{"formula": "orthorhombic GeS", "sg": "Pnma", "case": "sheet, 3 layers", "xc": "HSE06@PBE", "theoretical energy gap [eV]": 2.0, "measured": "GeS (Pnma): band gap 1.6 eV (nanostructure, 60 layers, absorption edge)"}
{"formula": "ordered Cd0.5Zn0.5O", "case": "(11-20)-oriented film, around 8 Å in thickness, indices relative to the ordered structure's axes, outermost Cd exchanged for Hg", "xc": "HSE06@PBE", "theoretical energy gap [eV]": 2.3}
{"formula": "GaP", "case": "(110) film, about 10 Å thick, with As for the outermost P", "xc": "HSE06@PBE", "theoretical energy gap [eV]": 1.4}
{"formula": "ordered PbS0.5Se0.5", "case": "freestanding sheet", "xc": "HSE06", "theoretical energy gap [eV]": 2.0}